{"compound": "rock-salt BaSe", "space_group": "Fm-3m", "system": "-2% uniaxial strain along [111]", "method": "rev-vdW-DF2", "volume per atom [Å3/atom]": 36.8, "measured": "unstrained BaSe (Fm-3m): volume = 35.94 Å³/atom (diffraction)"}
{"compound": "W3Nb2", "space_group": "R-3m", "method": "DFT (r2SCAN)", "volume per atom [Å3/atom]": 16.6}
{"compound": "hexagonal La2O2S", "method": "DFT (r2SCAN)", "volume per atom [Å3/atom]": 19.8, "measured": "volume = 19.70 Å³/atom (diffraction)"}
{"compound": "ordered Na0.5Li0.5Br", "space_group": "P4/mmm", "method": "PBE+D3(BJ)", "volume per atom [Å3/atom]": 23.0}
{"compound": "C", "space_group": "Fd-3m", "system": "at 8 GPa", "method": "non-SCC DFTB (tight binding)", "volume per atom [Å3/atom]": 5.6, "measured": "C (Fd-3m) at ambient pressure: volume = 5.67 Å³/atom (diffraction)"}
{"compound": "ordered Si0.5Ge0.25Sn0.25", "space_group": "Fmm2", "system": "-1% uniaxial strain parallel to [010]", "method": "DFT (r2SCAN)", "volume per atom [Å3/atom]": 25.3}
{"compound": "hexagonal HfB2", "method": "DFT-PBEsol", "volume per atom [Å3/atom]": 9.7, "measured": "volume = 9.90 Å³/atom (diffraction)"}
{"compound": "TaNiSi", "space_group": "F-43m", "method": "DFT-PBEsol", "volume per atom [Å3/atom]": 14.7}
{"compound": "ScInN2", "space_group": "P3m1", "system": "-1% biaxial strain in the (0001) plane", "method": "DFT-PBE", "volume per atom [Å3/atom]": 15.2}
{"compound": "ZnGeO3", "space_group": "R-3c", "method": "DFT-PBEsol", "volume per atom [Å3/atom]": 11.0}
{"compound": "YB6", "space_group": "Pm-3m", "method": "AM05", "volume per atom [Å3/atom]": 9.7}
{"compound": "YTiGe", "space_group": "P4/nmm", "method": "DFT (r2SCAN)", "volume per atom [Å3/atom]": 21.0, "measured": "volume = 20.85 Å³/atom (diffraction)"}
{"compound": "NaTl-type LiZn", "space_group": "Fd-3m", "method": "DFT (r2SCAN)", "volume per atom [Å3/atom]": 14.1, "measured": "volume = 15.14 Å³/atom (diffraction)"}
{"compound": "hexagonal ReB2", "method": "DFT (r2SCAN)", "volume per atom [Å3/atom]": 9.1, "measured": "volume = 9.08 Å³/atom (diffraction)"}
{"compound": "galena (PbS)", "space_group": "Fm-3m", "system": "+3% biaxial strain in the (001) plane", "method": "DFT-PBE", "volume per atom [Å3/atom]": 28.5, "measured": "unstrained PbS (Fm-3m): volume = 25.86 Å³/atom (120 K, diffraction)"}
{"compound": "ordered Hf0.5Zr1.5AlC", "space_group": "P3m1", "method": "PET-OMat-S (machine-learned potential)", "volume per atom [Å3/atom]": 17.2}
{"compound": "sphalerite (ZnS)", "method": "DFT-PBE", "volume per atom [Å3/atom]": 20.1, "measured": "volume = 19.09 Å³/atom (diffraction)"}
{"compound": "BAl2PAs2", "space_group": "P3m1", "method": "PET-OMat-S (machine-learned potential)", "volume per atom [Å3/atom]": 19.5}
{"compound": "O3-NaCoO2", "space_group": "R-3m", "system": "-0.5% biaxial strain in the (0001) plane", "method": "DFT (r2SCAN)", "volume per atom [Å3/atom]": 9.2}
{"compound": "3C-SiC", "system": "4 GPa", "method": "rev-vdW-DF2", "volume per atom [Å3/atom]": 10.3, "measured": "SiC (F-43m) at ambient pressure: volume = 10.35 Å³/atom (diffraction)"}
{"compound": "AgAl3", "space_group": "Pm-3m", "method": "DFT-PBEsol", "volume per atom [Å3/atom]": 16.4}
{"compound": "HgBr2", "space_group": "R-3m", "method": "vdW-DF", "volume per atom [Å3/atom]": 31.2, "measured": "HgBr2 (Cmc21): volume = 32.73 Å³/atom (diffraction)"}
{"compound": "fluorite-type SrF2", "method": "vdW-DF-C09", "volume per atom [Å3/atom]": 16.2, "measured": "volume = 15.54 Å³/atom (diffraction)"}
{"compound": "GeSiO4", "space_group": "I-4", "method": "DFT (LDA)", "volume per atom [Å3/atom]": 14.8}